{"formula": "CaAgSi3", "sg": "I4mm", "xc": "PBEsol", "resistivity at 300 K [μΩ cm]": 23.1}
{"formula": "BaAl2B2O7", "sg": "R32", "xc": "r2SCAN", "calculated band gap [eV]": 5.27, "experiment": "optical gap = 6.19 eV"}
{"formula": "NbCuAl", "sg": "P6_3/mmc", "xc": "MACE-MPA-0 (machine-learned potential)", "elastic constant C44 [GPa]": 72.53, "Poisson's ratio (Hill average)": 0.318, "longitudinal speed of sound in a polycrystal [km/s]": 5.861, "transverse speed of sound in a polycrystal [km/s]": 3.026, "elastic Debye temperature [K]": 409.5}
{"formula": "W3Rh", "sg": "Immm", "xc": "LDA", "remark": "doubtful: it includes the strain energy of another functional's geometry", "formation energy [eV per atom]": 0.15}
{"formula": "Ni2Ga2Sn", "sg": "P-3m1", "case": "biaxially strained by -1.5% in the (0001) plane", "xc": "r2SCAN+SOC", "remark": "doubtful", "energy relative to the unstrained cell [meV/atom]": 4.825}
{"formula": "NbMoB2", "sg": "Amm2", "xc": "PBEsol", "density of states within about 0.2 eV of the Fermi level [states/eV per atom]": 0.386, "mean Fermi velocity [10⁵ m/s]": 5.533, "shear modulus (Hill average) [GPa]": 204.7, "Young's modulus (Hill average) [GPa]": 500.8, "Drude plasma energy (mean over directions) [eV]": 5.932, "resistivity times mean free path, ρλ (mean over directions) [10⁻¹⁶ Ω m²]": 8.952}
{"formula": "CdSn4SeTe4", "sg": "I4mm", "xc": "HISS", "volume [Å³ per atom]": 30.3}
{"formula": "defect stannite ZnIn2Se4", "xc": "PET-MAD-S 1.6 (machine-learned potential)", "volume [Å³ per atom]": 27.6, "experiment": "ZnIn2Se4 (I-4): volume = 26.60 Å³/atom (diffraction)"}
{"formula": "Zr2VC3", "sg": "Immm", "xc": "PET-MAD-S 1.6 (machine-learned potential)", "shear modulus (Hill average) [GPa]": 155.9, "Young's modulus (Hill average) [GPa]": 381.9, "Poisson's ratio (Hill average)": 0.225, "longitudinal speed of sound in a polycrystal [km/s]": 8.311, "transverse speed of sound in a polycrystal [km/s]": 4.951, "elastic Debye temperature [K]": 718.2}
{"formula": "CdSiP2 chalcopyrite", "case": "biaxially strained by -1.5% in the (001) plane", "xc": "r2SCAN", "lattice constant a [Å]": 5.608, "lattice constant c [Å]": 10.66, "density [g/cm³]": 4.012, "mean distance to the nearest neighbour [Å]": 2.322, "shortest distance from Cd to its first shell of neighbours [Å]": 2.549, "longest distance from Cd to its first shell of neighbours [Å]": 2.549, "experiment": "unstrained CdSiP2 (I-42d): a = 5.678 Å; unstrained CdSiP2 (chalcopyrite, I-42d): density = 4 g/cm³"}
{"formula": "CaCdAsH", "sg": "P6_3mc", "case": "lattice fixed to that of CaCdPH", "xc": "r2SCAN", "static dielectric constant": 13.8}
{"formula": "NiCo5", "sg": "P2/m", "case": "lattice fixed to that of NiCu5", "xc": "PBEsol", "net magnetic moment [μB per atom]": 1.50}
{"formula": "1T-NbSe2", "case": "ε_[1-100] = +0.75%, uniaxial", "xc": "optPBE-vdW", "volume [Å³ per atom]": 23.1, "experiment": "unstrained NbSe2 (P-6m2): volume = 22.24 Å³/atom (diffraction)"}
{"formula": "Ba2FeTaO6", "sg": "Fm-3m", "xc": "HSE06", "remark": "not the ground state", "lowest optical phonon at the zone centre (negative if imaginary) [cm⁻¹]": 123.5}
{"formula": "GaAl2N3", "sg": "I-4m2", "case": "ε_[001] = -3%, uniaxial", "xc": "HSE06", "calculated smallest direct gap [eV]": 4.651, "experiment": "GaAl2N3 (alloy, P63mc): band gap = 4.87 eV (film, optical transmittance and reflectance)"}
{"formula": "Au3In", "sg": "Pm-3m", "xc": "r2SCAN+rVV10", "density of states within about 0.2 eV of the Fermi level [states/eV per atom]": 0.295, "mean Fermi velocity [10⁵ m/s]": 12.55}